First-principles data

Mg2Cd3Se5 (Cmc21)
functional: DFT (r2SCAN)
bulk modulus: 50 GPa

Cd(C6H6PO2)Cl·H2O (C2/c)
functional: r2SCAN+rVV10
volume: 11 Å³/atom
expt.: volume = 11.03 Å³/atom (diffraction)

CuMg2InS4 (Pmn2_1)
functional: DFT (r2SCAN)
energy of formation: -1.1 eV/atom

ScHfN2 (R-3m)
functional: DFT-PBEsol
resistivity at 300 K of a square wire 8 nm wide, with spin-orbit coupling: 23.9 μΩ cm

AgCdInS3 (Cm)
functional: r2SCAN+rVV10
volume: 25 Å³/atom

Ba2NiSi3 (P-62m)
functional: DFT (r2SCAN)
shear modulus: 32 GPa
Young's modulus: 80 GPa

CaHf4Se8 (R-3m)
functional: DFT (r2SCAN)
root-mean-square Fermi velocity: 5.49 10⁵ m/s
plasma frequency along a: 3.69 eV
plasma frequency along b: 3.69 eV
plasma frequency along c: 1.23 eV

Cu3Ga3Te4Se2 (C2), (11-1) surface
functional: r2SCAN+rVV10
surface energy: 0.5 J/m2